Computed values

At the DFT (LDA) level, Mo4S5SeTe2 [#8] shows a volume of 19.4 Å³ per atom.
At the DFT-PBEsol level, C11b FeAl2 shows a volume of 12.5 Å³ per atom.
At the PET-OMat-S (machine-learned potential) level, indium(III) antimonide (InSb) [#205] shows a volume of 33.0 Å³ per atom. When InSb (F-43m) is measured, the volume is 33.98 Å³/atom (diffraction).
At the DFT-PBEsol level, NaLaZn2Cd2P4 [#6] shows a volume of 20.8 Å³ per atom.
According to MACE-MPA-0+D3(BJ) (machine-learned potential), Bi2Te2S [#166] has a volume of 30.9 Å³ per atom. Experimentally, it has a volume of 32.29 Å³/atom (diffraction).
According to DFT-PBEsol, Rb2SBr3I3 [#160] has a volume of 34.5 Å³ per atom.
At the PET-MAD-S 1.6 (machine-learned potential) level, Cs2NF [#44] shows a volume of 26.9 Å³ per atom.
At the PET-OMAD-S (machine-learned potential) level, face-centered cubic gold shows a volume of 16.9 Å³ per atom. As measured, it has a volume of 16.96 Å³/atom (diffraction).
At the PET-MAD-S 1.6 (machine-learned potential) level, hexagonal niobium disilicide shows a volume of 14.5 Å³ per atom. In the lab, it shows a volume of 14.60 Å³/atom (diffraction).
According to rev-vdW-DF2, α-tin(II) selenide [#62] has a volume of 27.4 Å³ per atom. When SnSe (Fm-3m) is measured, the volume is 27.27 Å³/atom (diffraction).
According to DFT-PBE, CaGa2As2 [#166] has a volume of 23.7 Å³ per atom.
At the EAM (force field) level, Ti2MoAl [Fm-3m] shows a volume of 17.5 Å³ per atom.
According to MACE-MPA-0 (machine-learned potential), In2AsP [#156] has a volume of 28.1 Å³ per atom.
At the PET-OMat-S (machine-learned potential) level, WMo2 [#139] shows a volume of 15.9 Å³ per atom.
At the DFT (LDA) level, InAlAsP [#31] shows a volume of 23.3 Å³ per atom.
According to MACE-MPA-0 (machine-learned potential), TiCrN2 [P4/mmm] has a volume of 8.8 Å³ per atom.
According to PET-OMAD-S (machine-learned potential), AlBN2 [#160] has a volume of 8.2 Å³ per atom.
According to DFT-PBE, HfSiC2 [#160] has a volume of 13.4 Å³ per atom.
According to PBEsol+D3(BJ), lithium hydride (LiH) [#225] has a volume of 7.3 Å³ per atom. As measured, it has a volume of 8.45 Å³/atom (diffraction).
At the DFT-PBE level, CdZn4S3Te2 [#160] shows a volume of 25.0 Å³ per atom.
According to DFT-PBEsol, monoclinic GaAlO3 has a volume of 9.9 Å³ per atom.
At the DFT-PBEsol level, MgZn5O6 [#157] shows a volume of 11.8 Å³ per atom.
According to MACE-MPA-0 (machine-learned potential), In5P4As [#119] has a volume of 27.2 Å³ per atom.
At the DFT (LDA) level, ZnCdRh4O8 [#216] shows a volume of 11.2 Å³ per atom.
According to MACE-MPA-0 (machine-learned potential), LaSbTe [#129] has a volume of 31.8 Å³ per atom.
At the DFT-PBEsol level, IrPtGeSi [Pmn21] shows a volume of 15.0 Å³ per atom.
At the PET-MAD-S 1.6 (machine-learned potential) level, TiPdSi2 [#31] shows a volume of 14.3 Å³ per atom.
According to PET-OMat-S (machine-learned potential), WMo2C3 [Cm] has a volume of 10.5 Å³ per atom.
According to DFT-PBEsol, SnPb2SiCGe3 [#38] has a volume of 24.5 Å³ per atom.
At the DFT-PBEsol level, Hf2InN3 [Immm] shows a volume of 11.9 Å³ per atom.
According to DFT-PBEsol, BaSrNb2O6 [Fm-3m] has a volume of 13.2 Å³ per atom.
According to DFT-r2SCAN, Cd2Zn2SiGeS8 [#12] has a volume of 19.9 Å³ per atom.